DFT results

r2SCAN meta-GGA gives Pt3CdO6 in Cmmm an average volume per atom of 11.8 Å^3/atom.
PET-MAD-S 1.6+D3(BJ) (machine-learned potential) gives Ga2Al2NAs3 in Amm2 an average volume per atom of 19.1 Å^3/atom.
r2SCAN meta-GGA gives alpha-BiB3O6 in C2 (-2.4% uniaxial strain along [001]) an average volume per atom of 11.1 Å^3/atom. In experiments on unstrained BiB3O6 (C2), the volume is 11.13 Å³/atom (diffraction).
DFT (PBEsol) predicts that BaCuF4 in Cmc2_1 has an average volume per atom of 14.1 Å^3/atom. When BaCuF4 (Cmc21) is measured, the volume is 14.46 Å³/atom (diffraction).